Task: estimate the PBEsol result for Ge4SiC3(11-20) (P3m1) (8.4 Å thick film).
Answer: work function 4.56 eV

Q: What does PET-OMAD-S (machine-learned potential) give for La6In8GaGe (I4/m)?
A: The highest zone-centre vibration of the computed cell is 185.9 cm⁻¹ and the energy of mixing from La3In4Ge and La3In4Ga in the I4/mcm structure is -22.86 meV/atom.

Task: estimate the PBE result for CaFCl(11-20) (P6_3/mmc) (3.9 Å thick film).
Answer: electron affinity 2.64 eV

Task: estimate the PBEsol result for wurtzite aluminum arsenide(11-20) (6.0 Å thick film).
Answer: mean distance to the nearest neighbour 2.434 Å, distance between the film's outermost nuclei 4.441 Å and shortest distance between two atoms 2.410 Å

Task: estimate the optB86b-vdW result for a 2D form of BiSbTe3 (C2/m) (2-layer).
Answer: calculated smallest direct gap 0.475 eV

Q: What does PBEsol give for a substitutional Co impurity at the Ni site (CoNi) (next to 9 Ni and 3 Pd) in PdNi5 (C2/m) (on 1 of 30 sublattice sites)?
A: The lattice constant a is 8.288 Å, the lattice constant b is 2.541 Å, the lattice constant c is 7.015 Å, the mean distance from the doped site to its 12 nearest neighbours is 2.521 Å and the change in volume per atom is 0.034 %.

Q: What does LDA give for a neutral Na-on-Nb antisite (site 2 of 2) in NaLiNb2O6 (R3) (40-atom cell, from the pure elements)?
A: The formation energy is 13.65 eV.

Q: What does PBE give for inverse Heusler Mn2CoSi(1 1 0) (F-43m) (7.9 Å thick film) (remark: doubtful)?
A: The surface energy is 2.44 J/m².

Task: estimate the revTPSS result for BN (boron nitride) (P-6m2).
Answer: calculated band gap 4.46 eV
Measurements on it find an optical gap of 6.04 eV (deep-UV cryogenic micro-photoluminescence of the exciton).

Q: What does GFN1-xTB (tight binding) give for SnSi7Ge8 (P1)?
A: The calculated widest gap near the Fermi level is 0.306 eV and the calculated gap between filled and empty levels is 0.306 eV.

Q: What does PBE give for rocksalt strontium oxide(0 0 1) (Fm-3m) (7.8 Å thick film)?
A: The surface energy is 0.51 J/m².

Q: What does TPSS give for a substitutional Sn impurity at the Ga site (SnGa) (4-fold site) in monoclinic gallium(III) oxide (12.5% Sn substitution) (remark: doubtful)?
A: The net spin moment of the cell is 0.371 μB and the largest spin moment on one atom is 0.092 μB.

Task: estimate the PBE result for Sc2InAl3N6 (P3m1).
Answer: formation energy -1.11 eV per atom

Task: estimate the PBEsol result for a neutral native Cs interstitial (Cs(i)) in CsKTl2O2 (P-1) (36 atoms per supercell, pure elements as reference).
Answer: formation energy 1.50 eV

Task: estimate the r2SCAN+rVV10 result for a 2D form of GeIn2Te4 (R3m) (2-layer).
Answer: cleavage energy 0.32 J/m²

Q: What does PBE+D3(BJ) give for Zr3TiTe8 (P2/m)?
A: The mean distance from Zr to its 6 nearest neighbours is 2.870 Å.

Task: estimate the AM05 result for a substitutional P impurity at the N site (P(N)) in VZrCN (P3m1) (25% P substitution).
Answer: density of states within about 0.4 eV of the Fermi level 0.623 states/eV per atom

Q: What does PBEsol give for NiAs-type chromium monotelluride(11-20) (P6_3/mmc) (4.0 Å thick film) (remark: doubtful)?
A: The density of states within about 0.4 eV of the Fermi level is 0.814 states/eV per atom and the spin polarisation near the Fermi level is 60.90 %.

Q: What does PBEsol give for a neutral vanadium vacancy (Vac(V)) in cubic trivanadium silicide (32 atoms/cell)?
A: The mean outward shift of the defect site's first shell of neighbours is 0.009 Å and the largest shift of a host atom is 0.176 Å.

Q: What does HSE06 give for GaAl3PSb3(0 1 0) (Cm) (10.6 Å thick film)?
A: The ionization energy is 5.31 eV.

Task: estimate the rev-vdW-DF2 result for WC-type niobium nitride(11-20) (P-6m2) (4.4 Å thick film).
Answer: work function 4.08 eV
When NbN (phase not stated) is measured, the work function is 3.92 eV.

Q: What does PBEsol give for a slab cut parallel to the (100) plane of WGeSi (about 8 Å thick, with carbon in place of the outermost germanium)?
A: The work function is 4.78 eV.

Task: estimate the MACE-MPA-0 (machine-learned potential) result for the (0 1 0) surface plane of scotlandite (lead sulfite) (5.3 Å thick film).
Answer: surface energy 0.23 J/m²

Task: estimate the PBE result for NaMnH4 (Cmmm).
Answer: magnetic moment 0.47 μB per atom

Task: estimate the LDA result for the (10-11) surface of hexagonal-diamond Ge (P63/mmc) (14.0 Å film, hydrogen-capped) (remark: doubtful: it includes the strain energy of another functional's geometry).
Answer: surface energy relative to the bulk and H2 molecules 0.208 J/m²

Task: estimate the PBE result for the (001) surface of Fe2Ni3 (Immm) (12.6 Å film).
Answer: surface energy 2.31 J/m²

Q: What does PET-MAD-S 1.6 (machine-learned potential) give for neutral antisite Si on the Ta sublattice (SiTa) in TaSi4C5 (P3m1) (40 atoms per supercell, pure elements as reference)?
A: The formation energy is -0.41 eV.

Q: What does PBEsol give for GaAlP2(11-20) (R3m) (5.8 Å thick film)?
A: The electron affinity is 5.18 eV.

Q: What does PBE give for MoAl12(0 0 1) (Im-3) (3.8 Å thick film)?
A: The work function is 4.19 eV.

Task: estimate the r2SCAN result for a (110) film of KCl (about 8 Å thick, with Rb for the outermost K).
Answer: ionization energy 5.59 eV

Task: estimate the PBEsol result for a substitutional Cu impurity at the Si site (CuSi) (next to 3 Co, 6 Si and 1 Ti) in TiCoNiSi6 (P3m1) (on 1 of 24 sublattice sites).
Answer: density of states within about 0.4 eV of the Fermi level 0.351 states/eV per atom

Q: What does r2SCAN give for a substitutional O impurity at the N site (ON) (site 4 of 4) in alpha-silicon nitride (on 1 of 16 sublattice sites) (remark: doubtful: it includes the strain energy of another functional's geometry)?
A: The substitution energy is 1.73 eV.